{"compound": "marcasite-type RuSb2", "method": "MS2", "V/N [Å³/atom]": 21.2, "experiment": "volume 21.05 Å³/atom (diffraction)"}
{"compound": "galenobismutite (Bi2PbS4)", "method": "optB86b-vdW", "V/N [Å³/atom]": 25.0, "experiment": "volume 25.03 Å³/atom (diffraction)"}
{"compound": "α-Hf", "method": "rev-vdW-DF2", "C33 [GPa]": 203, "C44 [GPa]": 50.6, "C66 [GPa]": 56.5, "experiment": "C33 196.9 GPa (single crystal, 298 K), C44 55.7 GPa (hexagonal, single crystal, 293 K), C66 57.2 GPa (hcp, single crystal, 73 K, contains 4.1 mass% Zr)"}
{"compound": "AuI", "space_group": "P42/ncm", "method": "SCAN", "a-axis length [angstrom]": 4.343, "cell parameter along the c axis [angstrom]": 14.156, "experiment": "a = 4.35, c = 13.73 Å (tetragonal, powder)"}